Computed values

Task: estimate the DFT (LDA) result for MgZn₅Se₆ (magnesium zinc selenide) (space group P3m1, No. 156) (-0.8% (101̄0) biaxial strain).
Answer: lattice constant c 19.48 Å, density 5.167 g/cm³, mean distance to the nearest neighbour 2.416 Å, shortest distance from Se to its first shell of neighbours 2.403 Å, longest distance from Se to its first shell of neighbours 2.540 Å and strain normal to the (10-10) plane 0.726 %

Q: What does DFT (r2SCAN) give for NbSi₃C₄ (space group P3m1, No. 156)?
A: The density of states within about 0.2 eV of the Fermi level is 0.386 states/eV per atom.

Task: estimate the DFT (PBE) result for V2TaMoO8 (space group Cmmm) (-2.25% uniaxial strain along [100]).
Answer: density of states within about 0.4 eV of the Fermi level 0.484 states/eV per atom, spin polarisation near the Fermi level 84.52 %, largest spin moment on one atom 1.572 μB, energy relative to the unstrained cell 7.996 meV/atom and uniaxial stress, positive in tension -9.303 GPa

Q: What does DFT (PBE) give for a nanosheet of Mo₃S₅Te (ε_biax = +0.5% in plane) (remark: doubtful)?
A: The electron affinity is 3.79 eV.

Q: What does PET-OMat-S+D3(BJ) (machine-learned potential) give for TiSiC₂ (space group P3m1, No. 156)?
A: The bulk modulus is 184 GPa.

Task: estimate the PET-MAD-S 1.6 (machine-learned potential) result for CdGePAs (space group R3m, No. 160) ([112̄0], [0001] shear strain component = +4.5%).
Answer: energy relative to the unstrained cell 3.756 meV/atom and shear stress 1.052 GPa

Q: What does DFT (PBE) give for CoNiF₄ (cobalt nickel fluoride) (space group Cmmm, No. 65) (+2.4% (001) biaxial strain)?
A: The lattice constant a is 6.848 Å, the lattice constant b is 6.853 Å, the lattice constant c is 3.086 Å, the density is 4.440 g/cm³, the mean distance to the nearest neighbour is 2.051 Å and the shortest distance from Ni to its first shell of neighbours is 2.044 Å.

Q: What does DFT (r2SCAN) give for La₃Sn intermetallic (space group Pm3̄m, No. 221)?
A: The formation energy is -0.56 eV per atom.

Q: What does DFT (PBEsol) give for TiMoRh₃Co₃ intermetallic (space group P4mm, No. 99) (+1.6% (001) biaxial strain)?
A: The lattice constant a is 3.745 Å, the lattice constant c is 7.218 Å, the density is 10.32 g/cm³, the mean distance to the nearest neighbour is 2.540 Å, the shortest distance from Mo to its first shell of neighbours is 2.473 Å and the longest distance from Mo to its first shell of neighbours is 2.649 Å.

Task: estimate the DFT (LDA) result for a sheet of BiNbSe4 (-1.5% uniaxial strain in its plane, at right angles to a shortest lattice vector).
Answer: energy relative to the unstrained cell 2.117 meV/atom and uniaxial stress, positive in tension -0.903 N/m

Task: estimate the PET-OMat-S (machine-learned potential) result for In₂O (indium oxide) (space group Pn3̄m, No. 224) (at 2 GPa).
Answer: lowest optical phonon at the zone centre (negative if imaginary) -89.08 cm⁻¹

Task: estimate the PET-MAD-S 1.6+D3(BJ) (machine-learned potential) result for WSeTe (space group P6̄m2, No. 187).
Answer: shear modulus (Hill average) 25.16 GPa, Young's modulus (Hill average) 62.01 GPa, elastic constant C11 143.0 GPa, elastic constant C12 30.61 GPa, elastic constant C13 10.12 GPa and elastic constant C33 37.04 GPa

Q: What does r2SCAN+rVV10 give for AgCuPdIn (space group F-43m)?
A: The density of states within about 0.2 eV of the Fermi level is 0.313 states/eV per atom, the mean Fermi velocity is 11.69 10⁵ m/s, the elastic constant C11 is 134.6 GPa, the elastic constant C12 is 136.7 GPa and the elastic constant C44 is 65.79 GPa.

Q: What does PBE0@PBE give for a sheet of ZrSe2 (+2.4% uniaxial strain along a shortest lattice vector)?
A: The computed smallest direct gap is 2.623 eV.

Task: estimate the DFT (LDA) result for cubic SrNbO₃ (uniaxial strain ε = -1.5% along [110]).
Answer: volume 12.7 Å³ per atom
As measured, unstrained SrNbO3 (Pnma) has a volume of 13.07 Å³/atom (diffraction).

Q: What does DFT (LDA) give for a sheet of Bi3Sb3SeS2Te6 (+1.6% biaxial strain in its plane)?
A: The mean distance to the nearest neighbour is 2.917 Å, the height between the outermost atoms is 7.167 Å, the shortest distance from Sb to its first shell of neighbours is 2.973 Å and the longest distance from Sb to its first shell of neighbours is 3.134 Å.

Q: What does DFT (PBEsol) give for SrZn₂Si₂ (strontium zinc silicide) (space group Imm2, No. 44)?
A: The density of states within about 0.2 eV of the Fermi level is 0.249 states/eV per atom.

Task: estimate the HSE03 result for thorium brannerite (ThTi₂O₆) (uniaxial strain ε = +1% along [001]).
Answer: computed band gap 4.42 eV

Q: What does DFT (PBE) give for RuNi₂Sn intermetallic (space group Fm3̄m, No. 225)?
A: The volume is 13.8 Å³ per atom.

Q: What does PET-OMat-S (machine-learned potential) give for NiPdSi₂ (nickel palladium silicide) (space group Pmn2₁, No. 31)?
A: The formation energy is -0.45 eV per atom.

Task: estimate the DFT (PBE) result for HfZr₃Se₈ (hafnium zirconium selenide) (space group R3̄m, No. 166) (at 7.5 GPa).
Answer: lattice constant a 4.543 Å, lattice constant c 44.48 Å, density 6.792 g/cm³, mean distance to the nearest neighbour 2.775 Å and mean distance from the Se site to its 4 nearest neighbours 2.781 Å

Task: estimate the DFT (LDA) result for K₂PbWF₁₂ (potassium lead tungsten fluoride) (space group Cmmm, No. 65).
Answer: formation energy -2.69 eV per atom

Task: estimate the PBE+U result for Ca₄Cr₆MoO₁₆ (calcium chromium molybdenum oxide) (space group Fmm2, No. 42).
Answer: volume 17.0 Å³ per atom

Task: estimate the GLLB-SC result for Ag2CO3 (space group P21/m).
Answer: computed smallest direct gap 2.091 eV